We ran PBEsol on Pt7Ni5 [Pmm2] (-2% biaxial strain in the (010) plane) and found that its unit-cell parameter a is 2.641 Å, its lattice parameter b is 8.194 Å, its unit-cell parameter c is 7.252 Å, its density is 17.55 g/cm^3, its average nearest-neighbor distance ⟨dNN⟩ is 2.546 Å and its smallest first-neighbour distance of nickel is 2.509 Å. In experiments on unstrained Y2O3 (bcc, Ia-3), the density is 5.03 g/cm³. We ran HSE06 on A-type Y2O3 [P-3m1] (-3.6% uniaxial strain along [1-100]) and found that its unit-cell parameter a is 3.572 Å, its unit-cell parameter c is 5.890 Å, its density is 5.594 g/cm^3, its average nearest-neighbor distance ⟨dNN⟩ is 2.227 Å, its smallest first-neighbour distance of yttrium is 2.181 Å and its maximum first-shell Y–neighbour separation r_max is 2.638 Å. Experiment gives C4H5F3O3 (P-1) a = 5.863, b = 5.987, c = 9.609 Å (single crystal, 100 K, single-crystal X-ray diffraction, on the paper's own axes). When C4H5F3O3 [No. 2] (pressurized to 1.5 GPa) is calculated with HSE06+D3, the unit-cell parameter a is 5.746 Å, the lattice parameter b is 5.795 Å, the unit-cell parameter c is 9.141 Å, the density is 1.973 g/cm^3, the average nearest-neighbor distance ⟨dNN⟩ is 1.168 Å and the smallest first-neighbour distance of carbon is 1.085 Å. We ran r2SCAN on Pd3Au3In2 [No. 47] ([001] axis strained uniaxially by -1.5%) and found that its unit-cell parameter a is 4.145 Å, its lattice parameter b is 4.173 Å, its unit-cell parameter c is 7.886 Å, its density is 13.87 g/cm^3, its average nearest-neighbor distance ⟨dNN⟩ is 2.840 Å and its smallest first-neighbour distance of palladium is 2.813 Å.